First-principles data

Q: What does MACE-MPA-0 (machine-learned potential) give for Mo2Se3Te (space group P-1) (P-1 order with 41% unlike pairs) (remark: doubtful: it includes the strain energy of another functional's geometry)?
A: The energy relative to the Pm order is -5.296 meV/atom.

Q: What does DD-RSH-CAM give for ilmenite-type MgGeO3 (space group R-3)?
A: The calculated band gap is 7.82 eV.
Experiment gives MgGeO3 (Pbca) an optical gap of 5.68 eV (polycrystal, 295 K, diffuse reflectance).

Task: estimate the DD-r2SCANH result for Sc₂GeO₅ (space group C2/c) (under uniaxial strain of +2% in the [010] direction).
Answer: calculated band gap 7.42 eV

Task: estimate the WC result for Mg₂Ti₂Ir₂InAl (space group P4̄m2) (+1% (001) biaxial strain) (remark: doubtful).
Answer: electron effective mass 0.98 electron masses

Q: What does HSE06 hybrid DFT give for LiBa₄Nb₃O₁₂ (lithium barium niobium oxide) (space group Im3̄m)?
A: The calculated band gap is 4.06 eV.

Q: What does DFT-LDA give for CsCl-type cesium bromide?
A: The electron effective mass is 0.39 electron masses.

Q: What does HSE12s give for Ag₃NbS₃Te (space group R3m) (in the Ag₃VS₃Te lattice)?
A: The calculated smallest direct gap is 2.701 eV.

Task: estimate the WC result for intermetallic TaCoNi₂ (space group Amm2) (+1.5% (001) biaxial strain).
Answer: density of states within about 0.2 eV of the Fermi level 0.435 states/eV per atom

Q: What does r2SCAN+D3(BJ) give for C₄H₉NO₂Se (space group P1̄) (remark: doubtful)?
A: The hole mass (harmonic mean over directions) is 2.636 m_e.

Task: estimate the r2SCAN meta-GGA result for Sn₂Pb₂GeSTe₄ (space group Imm2) (+0.5% (001) biaxial strain).
Answer: hole mass (harmonic mean over directions) 0.101 m_e, energy relative to the unstrained cell 0.453 meV/atom and mean in-plane stress, positive in tension 0.542 GPa

Q: What does HSE06 hybrid DFT give for MgZn4STe4 (space group I-4m2) (+3% uniaxial strain along [110])?
A: The lattice constant a is 4.326 Å, the lattice constant c is 30.02 Å, the density is 4.899 g/cm³, the mean distance to the nearest neighbour is 2.607 Å, the shortest distance from Zn to its first shell of neighbours is 2.461 Å and the longest distance from Zn to its first shell of neighbours is 2.658 Å.

Q: What does r2SCAN+D3(BJ) give for ordered GaTe₀.₅Se₀.₅ (space group P3m1)?
A: The hole mass (harmonic mean over directions) is 0.248 m_e, the shear modulus (Hill average) is 19.08 GPa, the Young's modulus (Hill average) is 47.23 GPa, the elastic constant C11 is 90.07 GPa and the elastic constant C12 is 23.54 GPa.

Task: estimate the r2SCAN meta-GGA result for 3R-copper aluminum oxide (uniaxial strain ∥ [0001]: +2%, transverse dimensions constant).
Answer: calculated smallest direct gap 2.887 eV

Task: estimate the HSE03 result for intermetallic U₂Nb (space group P6/mmm).
Answer: calculated band gap 0.00 eV

Q: What does HSE06 hybrid DFT give for Sc₄SbTe₃S (space group Cm)?
A: The density of states within about 0.2 eV of the Fermi level is 0.240 states/eV per atom.

Q: What does r2SCAN meta-GGA give for Zr₆CN₅ (space group C2/m) (under uniaxial strain of +1% in the [010] direction)?
A: The density of states within about 0.4 eV of the Fermi level is 0.277 states/eV per atom, the energy relative to the unstrained cell is 1.461 meV/atom and the uniaxial stress, positive in tension is 3.881 GPa.

Q: What does r2SCAN meta-GGA give for CsCdSbP₂ (space group C2/m) (remark: doubtful: the gap is so narrow that the bands may be crossed or inverted)?
A: The calculated band gap is 0.10 eV.

Task: estimate the DFT (PBEsol) result for Sr₂In₆Si (strontium indium silicide) (space group P3̄m1).
Answer: volume 26.2 Å³ per atom

Task: estimate the GAM result for C₂₂H₂₄S₂ (space group P1̄) (under an applied pressure of 1.5 GPa) (remark: doubtful).
Answer: hole mass (harmonic mean over directions) 2.857 m_e

Q: What does rMS-RPBEl give for CaSnS₂ (calcium tin sulfide) (space group P4/mmm)?
A: The energy relative to the P21/m structure is -22.88 meV/atom.

Q: What does HSE06+D3 give for indium selenide bromide (InSeBr) (space group P3m1)?
A: The onset of strong absorption (10 per μm) is 3.445 eV, the reflectance at 589 nm is 17.48 %, the refractive index at 589 nm is 2.437, the extinction coefficient at 589 nm is 0.000, the refractive index at 193 nm is 2.648 and the extinction coefficient at 193 nm is 1.646.

Q: What does DFT-LDA give for In₃GaNAs₃ (space group R3m) (under an applied pressure of 8 GPa)?
A: The density of states within about 0.2 eV of the Fermi level is 0.129 states/eV per atom.

Task: estimate the SCAN result for VW₃Se₇Te (space group P3m1).
Answer: largest spin moment on one atom 1.072 μB

Task: estimate the DSH result for MgSc2SiS6 (space group R-3).
Answer: calculated smallest direct gap 2.549 eV